Compound	Symmetry	Functional	Calculated band gap [eV]	experimental value
Ca₂CdP₂	Cmc2₁	DFT-HSE06	2.01	optical gap 1.98 eV (at an unstated temperature, by optical measurements)
Ca₂La₂O₅	Cmce	DFT-HSE06	4.98	-
V₃AlC₂	P6₃/mmc	DFT-HSE06	0.00	-
Ag₂GeSeS₂	Cmc2₁	r²SCAN+rVV10	0.80	-